LaHf2Ga2 (I4/mmm) / PET-OMat-S (machine-learned potential) / frequency of the lowest Γ-point optical mode (negative values denote imaginary frequencies) 64.25 cm^-1
Ir₆Zn₃ZrAl₂ (No. 71), +1.5% biaxial strain in (100), no Poisson relaxation / DFT-PBEsol / calculated bandgap 0.0 eV
Rb₂KNaAu₄Se₂S₂ (No. 44) / DFT-HSE06 / atomic volume 31 Å3/atom
TaSnS₃Se (No. 156) / rVV10 / N(E) within ~0.2 eV of EF 0.483 states/eV per atom
HfRhNiCu (No. 47), (001) in-plane biaxial strain of -1.6% / DFT-r2SCAN / N(E) within ~0.2 eV of EF 0.232 states/eV per atom / average Fermi velocity 3.292 10⁵ m/s / ΔE vs. the undeformed cell 7.057 meV atom⁻¹ / ⟨σ∥⟩ (tension positive) -5.276 GPa
Ca3AlN3 (P4/mmm), +2% uniaxial strain along [001] / DFT (LDA) / N(E) within ~0.2 eV of EF 0.271 states/eV per atom
O3-LiMoO₂, at 6 GPa / DFT-PBEsol / frequency of the lowest Γ-point optical mode (negative values denote imaginary frequencies) 292.4 cm^-1
Ti₆GeSi₂ (No. 189) / DFT-PBEsol / E_form -0.7 eV per atom
Ba2Rh2Zn (R-3m), -0.8% biaxial strain in the (0001) plane / DFT-r2SCAN (remark: doubtful: two programs disagree under PBEsol) / ΔE vs. the undeformed cell 1.794 meV atom⁻¹
RuSn₂ (No. 140), (110) in-plane biaxial strain of -2% / PET-OMAD-S (machine-learned potential) / atomic volume 19 Å3/atom [observed: unstrained RuSn2 (I4/mcm): volume = 19.37 Å³/atom (diffraction)]
InSbGeSe₄ (No. 160) / r²SCAN+rVV10 / E_form -0.4 eV per atom
La₄S₂TeSeH₄ (No. 12), (001) in-plane biaxial strain of +2.4% / DFT-PBEsol / atomic volume 20 Å3/atom
Au₃VTe₄ (No. 215) / DFT-PBEsol / atomic volume 29 Å3/atom
Mn₂IrGe (No. 123) / PET-OMat-S (machine-learned potential) / frequency of the lowest Γ-point optical mode (negative values denote imaginary frequencies) 125.3 cm^-1
In₃Al₂P₄Sb (No. 160), (0001) in-plane biaxial strain of +1.5% / PET-OMAD-S (machine-learned potential) / ΔE vs. the undeformed cell 4.305 meV atom⁻¹ / ⟨σ∥⟩ (tension positive) 1.805 GPa
KGaGeSe₃S (No. 1) / DFT-HSE06 / atomic volume 29 Å3/atom
Y₂GeBr₂ (No. 166) / r²SCAN+D3(BJ) / E_form -1.8 eV per atom
YV₂Ga₂ (No. 139), at 5 GPa / DFT-PBEsol / calculated bandgap 0.0 eV
Sn₂Ge₅Si (No. 156), +3% [0001] uniaxial strain / DFT (LDA) (remark: without LO-TO splitting) / top zone-centre optical mode 363 cm^-1
Y₄SnGe₃ (No. 8) / DFT-r2SCAN / E_form -0.9 eV per atom
AlGaSb₂O₈ (No. 3), (001) in-plane biaxial strain of -1% / DFT-r2SCAN / atomic volume 10 Å3/atom
CdMgS2 (Pmn21), +2.4% uniaxial strain along [001], other dimensions held / r²SCANh / calculated bandgap 3.0 eV
Fe₃PtB₂ (No. 42), at the lattice parameters of Fe₃NiB₂ / DFT-PBEsol / N(E) within ~0.2 eV of EF 0.763 states/eV per atom / spin polarization near the Fermi level -29.39 % / maximum local spin moment 1.790 Bohr magnetons
Hg2GeSiAs4 (I-4) / DFT-r2SCAN / E_form 0.0 eV per atom